Simulation summary

Crystal & Space group & Case & experiment & Method & Remark & Result \\
\hline
orthorhombic HfGeTi$_{2}$O$_{8}$ & Pmm2 & -3% (001) biaxial strain, out-of-plane dimension fixed & - & rev-vdW-DF2 & doubtful & electron effective mass 3.28 electron masses \\
orthorhombic Pd$_{3}$Nb$_{2}$Se$_{8}$ & Pbam & under biaxial strain of +2% in the (001) plane & - & HSE06@PBE & - & calculated smallest direct gap 1.232 eV \\
rhombohedral Sc$_{2}$InGaO$_{6}$ & R3 & uniaxial strain ε = +1.5% along [1-100] & - & PET-OMAD-S (machine-learned potential) & - & volume 11.4 Å³ per atom \\
cubic LiAg$_{3}$ & Pm-3m & - & - & DFT (PBEsol) & doubtful & density of states within about 0.2 eV of the Fermi level 0.334 states/eV per atom; mean Fermi velocity 9.343 10⁵ m/s \\
L12 ZnPt3 & Pm-3m & - & - & WC & - & density of states within about 0.4 eV of the Fermi level 0.800 states/eV per atom \\
PtTe2 & P-3m1 & - & formation enthalpy -81 kJ/mol, or -0.28 eV/atom (powder, 298.15 K, calorimetry) & DFT-LDA & doubtful: it includes the strain energy of another functional's geometry & formation energy -0.37 eV per atom \\
LiBiCr4O8 & I-4m2 & - & - & SevenNet-l3i5 (machine-learned potential) & doubtful & bulk modulus 129 GPa \\
trigonal BeBr$_{2}$ & P3$_{1}$21 & - & BeBr2 (Ibam): volume 26.77 Å³/atom (diffraction) & DFT (PBEsol) & - & volume 24.9 Å³ per atom \\
monoclinic ordered CoGe$_{0.25}$Si$_{0.75}$ & P2$_{1}$ & with the lattice vectors of Pt$_{4}$GeSi$_{3}$ & - & DFT (PBEsol) & - & density of states within about 0.4 eV of the Fermi level 1.041 states/eV per atom \\
hexagonal HfSiO$_{4}$ & P-6m2 & under biaxial strain of +2% in the (10-10) plane & unstrained HfSiO4 (I41/amd): static permittivity 9.71 (powder, LCR meter at 1 MHz) & DFT (r2SCAN) & - & static dielectric constant 3.8 \\
monoclinic GeSiN$_{2}$O & Cc & under biaxial strain of +3% in the (001) plane & - & DFT-LDA & - & hole mass (harmonic mean over directions) 2.318 m_e \\
cubic Na$_{2}$MnF$_{6}$ & Fm-3m & - & - & DFT (r2SCAN) & - & electron effective mass 1.93 electron masses \\